DFT-PBEsol predicts that the (100) surface of TiNiGeSi [Pmn21] (3.8 Å film) has a work function of 4.51 eV.

SevenNet-0 (machine-learned potential) predicts that diniobium pentoxide (Nb2O5) [Pmmn, no. 59] has a volume of 14.7 Å³ per atom. Experiment gives Nb2O5 (C2/c) a volume of 11.91 Å³/atom (diffraction).

DFT-PBE predicts that neutral Nb on the Mo site in MoNbS4 [P-6m2, no. 187] (-1.2% biaxial strain in the (0001) plane, 24-atom supercell) (remark: doubtful) has a density of states within about 0.4 eV of the Fermi level of 0.489 states/eV per atom.

SevenNet-l3i5 (machine-learned potential) gives IrCo2 [Immm, no. 71] a formation energy of 0.03 eV per atom.

DFT-r2SCAN predicts that YPb2TaO6 [Amm2, no. 38] has a calculated smallest direct gap of 3.576 eV.

HSE06+D3(BJ)-ATM gives a two-dimensional crystal of GaTeCl [Pnnm, no. 58] (2-layer slab) a calculated smallest direct gap of 3.280 eV.

DFT-PBEsol predicts that ordered Sr2Au2As0.5P0.5Bi [Imm2, no. 44] has a lattice constant a of 4.618 Å, a lattice constant b of 17.06 Å and a lattice constant c of 8.035 Å.

DFT-PBE gives a Sn-on-Sb substitution in dicopper antimonide (Cu2Sb) [P4/nmm, no. 129] (25% Sn doping) a density of states within about 0.4 eV of the Fermi level of 0.316 states/eV per atom.

DFT (LDA) predicts that a (11-20)-oriented surface of sodium lutetium sulfide (NaLuS2) [R-3m, no. 166] (d_slab = 5.7 Å) has an ionization energy of 4.78 eV.

DFT-PBEsol gives a Cu-on-Zr substitution in ordered Hf0.5Zr0.5O2 [P-4m2, no. 115] (site fraction 1/4) a lattice constant c of 5.139 Å, a mean distance from the doped site to its 4 nearest neighbours of 1.959 Å and a change in volume per atom of -0.908 %.

HSE06@PBE predicts that a neutral vacancy on the I sublattice (2-fold site) in LiAuI4 [P21/c, no. 14] (supercell of 24 atoms) has a calculated widest gap near the Fermi level of 2.073 eV, a calculated gap between filled and empty levels of 0.543 eV, a net spin moment of the cell of 1 μB and a largest spin moment on one atom of 0.185 μB.

DFT (LDA) predicts that yttrium orthoniobate (YNbO4) [P2/c, no. 13] (remark: doubtful: it includes the strain energy of another functional's geometry) has a formation energy of -3.55 eV per atom.